First-principles data

- cubic GaP: MACE-MPA-0+D3(BJ) (machine-learned potential) volume 20 Å³/atom; vs experiment: volume 20.24 Å³/atom (diffraction)
- AgI (Pm-3m): PET-OMAD-S (machine-learned potential) volume 26 Å³/atom; vs experiment: AgI (P6mm): volume 34.45 Å³/atom (diffraction)
- tetragonal MoO₆W (P4cc), (110) plane strained biaxially by +1%: PET-OMat-S (machine-learned potential) volume 14 Å³/atom
- monoclinic As₄LiNaSn₄ (P2/m): PET-OMAD-S (machine-learned potential) volume 24 Å³/atom
- orthorhombic As₃Cu₈Sb (Amm2), (010) plane strained biaxially by -1%: GGA-PBE volume 15 Å³/atom
- trigonal Al₂LuO₆Y (P3̄m1), (101̄0) plane strained biaxially by -1%: MACE-MPA-0 (machine-learned potential) volume 12 Å³/atom
- ZrV5CN5 (P3m1), +2% biaxial strain in the (0001) plane: PET-OMat-S (machine-learned potential) volume 10 Å³/atom
- trigonal SSe₃Sn₂ (P3m1): PBE+D3(BJ) volume 24 Å³/atom
- NiFe (C2/m): PET-OMat-S (machine-learned potential) volume 11 Å³/atom; vs experiment: NiFe (P4/mmm): volume 11.49 Å³/atom (diffraction)
- orthorhombic tridymite (O₂Si) (C222₁), -4.5% uniaxial strain parallel to [010]: non-SCC DFTB (tight binding) volume 14 Å³/atom; vs experiment: unstrained O2Si (C2221): volume 15.08 Å³/atom (diffraction)
- tetragonal InLaN₂ (P4/mmm): PET-OMat-S (machine-learned potential) volume 16 Å³/atom
- K2LaScTe4 (C2/m): GGA-PBEsol volume 35 Å³/atom
- trigonal MoN₃Zr₂ (P3̄m1), (0001) plane strained biaxially by +2%: GGA-PBEsol volume 11 Å³/atom
- tetragonal Al₂Ru (I4/mmm), (001) plane strained biaxially by +1%: optB88-vdW volume 14 Å³/atom
- cubic FeSi₃ (Fm3̄m): MACE-MPA-0 (machine-learned potential) volume 12 Å³/atom
- orthorhombic AsGa₂Sb (Pmm2): GGA-PBEsol volume 26 Å³/atom